| Formula | Space group | Case | Functional | Remark | Result | measured |
|---|---|---|---|---|---|---|
| orthorhombic WCl4 | Fdd2, No. 43 | transition: Néel | r2SCAN+U+rVV10 fit to orders | - | mean-field Néel temperature T_N from energy mapping 83 K; θCW (fit to energies of magnetic configurations) -99 K; spin-wave bandwidth (total-energy mapping method) 22 meV; magnon speed from a fit to the energies of magnetic configurations 9.4 km/s | - |
| cubic PbAc2MnO6 | Fm-3m, No. 225 | - | r2SCAN+U | - | net magnetization 0.00 Bohr magnetons per atom | - |
| CsCaFeTe3 | Cmcm | - | r2SCAN+rVV10 | - | max. atomic moment 3.51 μB; magnetization 0.00 T; energy gain of the FM state over the most stable alternative spin configuration -183 meV per magnetic atom | - |
| monoclinic SrSi | P21/c, No. 14 | - | r2SCAN | - | cell volume per atom 27.5 Å³ per atom | SrSi (Cmcm): volume = 27.64 Å³/atom (diffraction) |
| RbCrCl3 | P4/mbm | - | r2SCAN+U+rVV10 fit to orders, mean field | - | TC^MFA (total-energy mapping) 370 K | - |
| KLiBe2As2 | P4mm | - | r2SCAN | - | heat of formation -0.53 eV per atom | - |
| NaGdTi2O6 | Pmn21 | - | r2SCAN+U | - | cell volume per atom 11.1 Å³ per atom | - |
| rhombohedral Pr2MgMnO6 | R-3, No. 148 | - | r2SCAN+U | 4f moments left out | net magnetization 0.00 Bohr magnetons per atom | - |